DFT results

Q: What does r2SCAN+U+rVV10 give for Tl$_{2}$Ti$_{2}$O$_{7}$ (Fd$\bar{3}$m)?
A: The mass density is 7.91 g/cm3, the E$_{compound}$ − E$_{competing}$ phases is 72 meV per atom and the electronic density of states at the Fermi level N(E$_{F}$) is 0.02 per eV per atom.

Q: What does DFT-r2SCAN give for SrAgAl (Pnnm)?
A: The net spin moment is 0.00 Bohr magnetons per atom.

Task: estimate the r2SCAN+U result for Y$_{3}$MnO$_{6}$ (Cmc2$_{1}$).
Answer: maximum magnetic moment on an individual atom 3.16 μB, magnetization 0.00 T and ferromagnetic stabilization energy relative to the lowest competing magnetic order -2 meV per magnetic atom

Q: What does DFT-HSE06 give for AgBiTeSe (F$\bar{4}$3m)?
A: The calculated energy gap is 0.72 eV.

Task: estimate the DFT-r2SCAN result for BaSrZr2O6 (I-42m).
Answer: net spin moment 0.00 Bohr magnetons per atom

Task: estimate the DFT-r2SCAN result for K$_{4}$MgTi$_{3}$S$_{8}$ (R$\bar{3}$m).
Answer: V/N 21.3 A^3/atom

Q: What does DFT-r2SCAN give for ilmenite AgSbO3 (R-3)?
A: The enthalpy of formation is -1.13 eV atom⁻¹.

Q: What does DFT-r2SCAN give for Ba$_{3}$Sn$_{4}$Ge$_{2}$ (Pnma)?
A: The enthalpy of formation is -0.61 eV atom⁻¹.

Q: What does DFT-PBEsol give for zirconium nitride (ZrN) (P6$_{3}$/mmc)?
A: The V/N is 12.3 A^3/atom.
Experimentally, ZrN (Fm-3m) has a volume of 11.99 Å³/atom (diffraction).

Task: estimate the DFT-r2SCAN result for Sr7Bi8Ru6O42 (P3).
Answer: mass density 6.22 g/cm3, E$_{compound}$ − E$_{competing}$ phases 20 meV per atom and cohesive energy (E$_{coh}$) 4.54 eV atom⁻¹

Task: estimate the DFT-r2SCAN result for BaB$_{2}$C$_{4}$ (Cmcm).
Answer: enthalpy of formation -0.29 eV atom⁻¹

Q: What does r2SCAN+rVV10 give for Cs$_{2}$Ni$_{3}$Te$_{4}$ (Ibam)?
A: The maximum magnetic moment on an individual atom is 0.65 μB, the magnetization is 0.02 T, the absolute spin polarisation at the Fermi level is 34 % and the ferromagnetic stabilization energy relative to the lowest competing magnetic order is -12 meV per magnetic atom.

Task: estimate the DFT-r2SCAN result for Sc5C2 (R-3m).
Answer: enthalpy of formation -0.48 eV atom⁻¹

Q: What does r2SCAN+rVV10 give for SrMg$_{2}$Se$_{4}$ (Immm)?
A: The mass density is 4.42 g/cm3, the E$_{compound}$ − E$_{competing}$ phases is 105 meV per atom and the cohesive energy (E$_{coh}$) is 3.77 eV atom⁻¹.

Task: estimate the DFT-r2SCAN result for the Sr$_{4}$Ca$_{4}$Ti$_{3}$Ge$_{5}$O$_{24}$(100) surface (I4$_{1}$/a).
Answer: specific surface energy 1.86 J/m²

Q: What does r2SCAN+rVV10 give for AgIn2O2(OH)4 (P-1)?
A: The calculated energy gap is 1.48 eV.

Q: What does r2SCAN linear response, Monte Carlo give for iron(III) oxide (Fe$_{2}$O$_{3}$) (C2/m)?
A: The Curie temperature from linear-response exchange parameters is 945 K.
As measured, Fe2O3 (γ) has a Curie temperature of 870 K (powder).

Task: estimate the r2SCAN+rVV10 result for Bi$_{2}$HgSe$_{4}$ (R$\bar{3}$m).
Answer: calculated minimum direct band gap 0.49 eV

Q: What does DFT-r2SCAN give for the Ca$_{6}$Mg$_{3}$Al(31$\bar{1}$) surface (P2$_{1}$/m)?
A: The specific surface energy is 0.63 J/m².

Q: What does DFT-r2SCAN give for CuHfVO$_{5}$ (P$\bar{1}$)?
A: The E$_{compound}$ − E$_{competing}$ phases is 49 meV per atom.

Q: What does r2SCAN+U+rVV10 give for TiAsO$_{3}$ (P2$_{1}$/c)?
A: The mass density is 4.46 g/cm3 and the E$_{compound}$ − E$_{competing}$ phases is 79 meV per atom.

Task: estimate the PET-MAD, harmonic, on a structure that the potential relaxed and DFT didn't result for Ti2Ru2Si (P-3m1).
Answer: wavenumber of the lowest-lying q = 0 optical phonon computed with an ML potential (negative for an unstable mode) 24 cm-1, ML-potential frequency of the top Gamma-point phonon excluding the LO shift 410 cm-1, lowest cell-doubling zone-boundary phonon frequency (MLIP, imaginary modes shown as negative) 11 cm-1, largest imaginary phonon frequency from a machine-learning potential (given as negative, 0 if none) 0 cm-1, phonon ω$_{max}$ (MLIP) 439 cm-1 and average phonon frequency from a machine-learning interatomic potential 231 cm-1

Q: What does DFT-r2SCAN give for Al$_{2}$ZrO$_{5}$ (Pbam)?
A: The mass density is 3.67 g/cm3, the E$_{compound}$ − E$_{competing}$ phases is 141 meV per atom and the cohesive energy (E$_{coh}$) is 6.71 eV atom⁻¹.

Q: What does DFT-r2SCAN give for Mg$_{5}$B$_{4}$ (P6/mmm)?
A: The net spin moment is 0.00 Bohr magnetons per atom.